Simulation summary

compound	symmetry	case	theory	result	expt.
Hg2ZnTe3	C2	-	DFT-r2SCAN	formation energy -0.25 eV per atom	-
Al3Ga4N8Sc	Pm	uniaxial strain ε = -2% along [100]	DFT-PBEsol	volume 11.3 Å³ per atom	-
InN4Sc2Y	P4mm	at p = 7.5 GPa	GW (G0W0 from PBE)	theoretical band gap 1.12 eV	-
Ca2SbH	P-6m2	at 6 GPa	MACE-MPA-0 (machine-learned potential)	volume 29.3 Å³ per atom	-
VW	Pm-3m	-	DFT-r2SCAN	density of states within about 0.2 eV of the Fermi level 0.799 states/eV per atom; mean Fermi velocity 5.731 10⁵ m/s	-
purple plague (AuAl2)	Fm-3m	-	DFT-PBEsol	bulk modulus 116 GPa	-
manganese disulphide	Pa-3	uniaxial strain ε = -1.5% along [111]	DFT-HSE06	largest spin moment on one atom 1.126 μB	unstrained MnS2 (pyrite, Pa-3): ordered moment 5 μB (for Mn)
Se4Ta	P4/mcc	-	DFT-PBE	lowest optical phonon at the zone centre (negative if imaginary) 90.12 cm⁻¹	-
PdNiSi2	P4mm	-	PET-OMat-S (machine-learned potential)	lowest optical phonon at the zone centre (negative if imaginary) 143.0 cm⁻¹	-
La2MoN2O2	P-6m2	-	DFT (LDA)	theoretical band gap 0.00 eV	-
c-boron nitride	-	-	DFT-PBE	static dielectric constant 7.0	static permittivity 7.1 (300 K, infrared reflectivity)
C2Ge5Si5	P3m1	-	DFT (LDA)	density of states within about 0.4 eV of the Fermi level 0.111 states/eV per atom	-
WTe2	Pmn21	-1% uniaxial strain along [010]	PBE+D3(BJ)	lattice constant a 3.490 Å; lattice constant b 6.200 Å; lattice constant c 13.69 Å; density 9.841 g/cm³; mean distance to the nearest neighbour 2.745 Å; shortest distance from W to its first shell of neighbours 2.715 Å	WTe2 (orthorhombic Td, Pmn21): a = 3.496, b = 6.282, c = 14.073 Å (earlier experimental lattice parameter, on the paper's own axes); unstrained WTe2 (Pmn21): density 9.4 g/cm³
NbO5Ta	P2/m	ε_biax = -1.5% in the (100) plane	DFT-PBEsol	volume 16.8 Å³ per atom	-
wurtzite indium(III) antimonide	-	ε_biax = -0.8% in the (0001) plane	MACE-MPA-0+D3(BJ) (machine-learned potential)	lowest optical phonon at the zone centre (negative if imaginary) 31.40 cm⁻¹	-
GaIn3SSe3	-	2D sheet, ε_biax = +0.75% in plane	DFT-r2SCAN	energy relative to the unstrained cell 0.865 meV/atom; mean in-plane stress, positive in tension 0.605 N/m	-
AuIn4Pt	R-3m	ε_biax = +2.25% in the (0001) plane	DFT-PBEsol	lattice constant a 4.658 Å; lattice constant c 21.86 Å; density 10.33 g/cm³; mean distance to the nearest neighbour 2.766 Å; shortest distance from Pt to its first shell of neighbours 2.714 Å; longest distance from Pt to its first shell of neighbours 2.806 Å	-
AgCl6GaK2	Fm-3m	ε_biax = -1% in the (111) plane	GLLB-SC	theoretical band gap 1.96 eV	-
MoS2Se2W	P-6m2	ε_biax = -0.75% in the (0001) plane	PET-MAD-S 1.6+D3(BJ) (machine-learned potential)	volume 18.9 Å³ per atom	-
Hf2Si4TiZr	Pm	ε_biax = +1.5% in the (100) plane	DFT-PBEsol	lattice constant a 5.135 Å; lattice constant b 3.784 Å; lattice constant c 6.877 Å; density 7.561 g/cm³; mean distance to the nearest neighbour 2.562 Å; shortest distance from Hf to its first shell of neighbours 2.649 Å	-
Al3N4Sc	P-43m	cell parameters taken from GaAl3N4	DFT-PBE	static dielectric constant 9.5	Al0.75Sc0.25N (wurtzite, P63mc): static permittivity 12.5 (film, along c, impedance spectroscopy)
Bi3SbTe6	R-3m	-	MACE-MPA-0+D3(BJ) (machine-learned potential)	lowest optical phonon at the zone centre (negative if imaginary) 41.42 cm⁻¹	-
F12K2LiV3	R-3m	-	PBE+U	net magnetic moment 0.33 μB per atom	-
Ba2O6TiZr	P4/mmm	uniaxial strain ε = +1% along [110]	DFT-PBEsol	mean transverse strain -0.228 %	-